InAu$_2$Pd in P4/mmm was studied in HSEsol, where its average DOS within approximately ±0.2 eV of the Fermi level equals 0.351 states/eV per atom and its average electron speed at the Fermi level equals 8.575 10⁵ m/s.

pirquitasite (SnZnAg$_2$S$_4$) in I-4 was studied in TASK, where its calculated lowest direct band-gap energy E$_{dir}$ equals 1.657 eV.

Hg4Se3Te in R3m (-2.4% biaxial strain in the (11-20) plane) was studied in PET-MAD-S 1.6 (machine-learned potential) (remark: without LO-TO splitting), where its ω$_{max}$(Γ) equals 178 cm⁻¹.

Within DD-r2SCANH, KB2TaO6 in R-3 is found to have a calculated lowest direct band-gap energy E$_{dir}$ of 6.888 eV.

Within SevenNet-l3i5+D3(BJ) (machine-learned potential), dehydroxylated pyrophyllite (Al2Si4O11) in P-1 (+1.5% uniaxial strain along [010]) is found to have an average volume per atom of 13.2 Å3/atom. In the lab, unstrained Al2Si4O11 (P-1) shows a volume of 13.02 Å³/atom (diffraction).

Within DFT (PBEsol), Mg$_2$Li$_2$SbP in P4mm is found to have an electron effective mass of 0.40 m_e.

AlNaS$_2$ in R-3m was studied in r2SCAN meta-GGA, where its E$_f$ equals -1.13 eV atom⁻¹.

Within WC, B$_3$AlP$_2$As$_2$ in R3m (remark: doubtful: it includes the strain energy of another functional's geometry) is found to have an E$_f$ of -0.09 eV atom⁻¹.

Zn$_2$MgBaGe$_2$ in C2/m was studied in PET-OMat-S (machine-learned potential), where its highest zone-center phonon frequency of the computed cell equals 222.5 cm⁻¹.

Within r2SCAN meta-GGA, ordered Sc$_{0.2}$In$_{0.8}$N in I4/m is found to have a m$_h$* (harmonic average over directions) of 0.550 m_e.

Nb$_5$Ge in Cmmm was studied in r2SCAN meta-GGA, where its E$_f$ equals -0.19 eV atom⁻¹.

Within HISS, Sc$_2$CSb in P6$_3$/mmc is found to have a calculated E$_g$ of 0.00 eV.

Within PET-MAD-S 1.6+D3(BJ) (machine-learned potential), AlNaP$_2$SeS$_5$ in P1 is found to have an E$_f$ of -0.80 eV atom⁻¹.

Within r2SCAN meta-GGA, ordered ZrAl$_{0.5}$In$_{0.5}$ in Pmmm is found to have a λ of 0.443 and a conduction-electron mean free path at 300 K of 6.361 nm.

ScLiSeTe in P3m1 was studied in r2SCAN meta-GGA, where its unit cell dimension a equals 4.086 angstrom, its c-axis length equals 7.091 angstrom, its ρ$_{calc}$ equals 4.187 g cm⁻³ and its ⟨d$_{NN}$⟩ equals 2.617 angstrom.

Within PBEsol+D3, Pb$_2$MgS$_2$Se in I4/mmm is found to have an electron effective mass of 0.23 m_e.